Calculated properties

| Compound | Space group | System | Method | Volume [Å³ per atom] | observed |
|---|---|---|---|---|---|
| GeSnO$_{4}$ | #5 | - | optB88-vdW | 17 | - |
| SnSi$_{3}$Ge$_{4}$ | #38 | - | MACE-MPA-0 (machine-learned potential) | 23 | - |
| Ga$_{2}$Pt$_{2}$Y | #139 | - | GGA-PBE | 18 | - |
| L11 CoPt | - | - | PET-OMat-S (machine-learned potential) | 14 | CoPt (P4/mmm): volume = 13.34 Å³/atom (diffraction) |
| Co$_{6}$NbTa | #123 | -2.4% isotropic strain within the (100) plane | SevenNet-0 (machine-learned potential) | 12 | - |
| Cd$_{4}$CuAs$_{3}$ | #187 | at 1 GPa | GGA-PBEsol | 21 | - |
| vacancy-ordered double perovskite TiCs$_{2}$Cl$_{6}$ | - | at 6 GPa | PW91 | 25 | TiCs2Cl6 (Fm-3m) at ambient pressure: volume = 29.64 Å³/atom (diffraction) |
| SnO | #31 | - | DFT-LDA | 18 | SnO (P4/nmm): volume = 18.13 Å³/atom (296 K, diffraction) |